Benchmark for OsO2F3 (Pc)

Volume. Calculations give 12.82 Å³/atom with r²SCAN+rVV10. Experiment gives 13.50 Å³/atom (133 K, diffraction).